Simulation summary

PBEsol predicts that MnFe3Co2SnSi [P-4m2, tetragonal] (remark: doubtful: the average over energy may be far from the value at the Fermi level itself, and can even change the other way) has a spin polarisation near the Fermi level of 16.08 %.
r²SCAN gives Ba2CoMoO6 [Fm-3m, cubic] a spin polarisation near the Fermi level of -99.75 % and a largest spin moment on one atom of 2.714 μB. When it is measured, the ordered moment is 2 μB (for Co, 4 K, neutron diffraction).
r²SCAN predicts that a substitutional manganese impurity at the niobium site (MnNb) in Hf2NbWC4 [P-1, triclinic] (substituted fraction x = 1/4) has a spin polarisation near the Fermi level of 0.04 %.
r²SCAN predicts that Au substituting for Pd (site 1 of 4) in CoPdNi [P3m1] (25% Au) has a spin polarisation near the Fermi level of -68.27 % and a largest spin moment on one atom of 2.103 μB.